According to r²SCAN+SOC, Al$_{2}$ZnZr (space group P4/mmm, #123) has a density of states N(E) averaged over approximately E$_{F}$ ± 0.2 eV of 0.231 states/eV per atom and a mean magnitude of the group velocity on the Fermi surface of 8.801 10⁵ m/s.
According to PET-OMat-S (machine-learned potential), RhAl7 (space group P4/mmm) has an elastic modulus C$_{44}$ of 26.43 GPa, a Poisson's ratio (Voigt–Reuss–Hill average) of 0.306, a v$_{L}$ (polycrystal) of 5.330 km s⁻¹, a polycrystalline transverse sound velocity of 2.819 km s⁻¹ and a Debye temperature from elastic constants of 376.2 K.
According to GGA-PBEsol, AgAl$_{3}$Zr$_{4}$ (space group Pmmm, #47) (remark: without LO-TO splitting) has a maximum zone-center phonon frequency (no LO-TO splitting) of 306 cm⁻¹.
At the PET-OMat-S (machine-learned potential) level, F$_{6}$HgPd (space group R$\bar{3}$, #148) (remark: without LO-TO splitting) shows a maximum zone-center phonon frequency (no LO-TO splitting) of 535 cm⁻¹.
At the r2SCAN meta-GGA level, MgCdHg4Te6 (space group P3m1) (+1% biaxial strain in the (0001) plane) shows a calculated band gap of 0.00 eV.
According to HSE06 hybrid DFT, Br$_{2}$ClK$_{3}$ (space group P$\bar{3}$m1, #164) has a density of 2.453 g/cm^3, an average nearest-neighbour interatomic distance of 3.263 Å, a unit-cell edge length a of 4.636 Å, a lattice parameter c of 11.37 Å and a mean K-site bond distance (CN = 6) of 3.280 Å.
At the DFT-LDA level, InAl3P3As (space group P3m1) shows a calculated band gap of 1.29 eV.
According to PET-OMAD-S (machine-learned potential), ZrTe4 (space group P4/mcc) has a G$_{VRH}$ of 22.54 GPa, a Young's modulus (Voigt–Reuss–Hill average) of 54.52 GPa, an elastic modulus C$_{11}$ of 77.11 GPa, an elastic modulus C$_{12}$ of 9.47 GPa, an elastic modulus C$_{13}$ of 7.73 GPa and an elastic modulus C$_{33}$ of 77.43 GPa.
At the GGA-PBEsol level, B$_{4}$NbTi (space group Pmmm, #47) ((1,1) superlattice) shows a volume per atom of 8.7 Å^3/atom.
Measurements on B2Cr (P6/mmm) find an ordered moment of 0.5 μB (for Cr, in a cycloidal order, by neutron scattering, on a very thin sample). At the DFT-LDA level, AlB2-type B$_{2}$Cr shows a density of states N(E) averaged over approximately E$_{F}$ ± 0.2 eV of 0.836 states/eV per atom, a mean magnitude of the group velocity on the Fermi surface of 2.947 10⁵ m/s, a maximum local spin moment of 0.000 μ_B and a spin polarization P close to the Fermi level of 48.85 %.
At the GGA-PBEsol level, Al$_{2}$AsIn$_{2}$N$_{3}$ (space group Pm, #6) shows a formation energy of -0.25 eV/atom.
According to r2SCAN meta-GGA, InO$_{4}$Rb$_{2}$Tl (space group P2/m, #10) has a volume per atom of 16.2 Å^3/atom.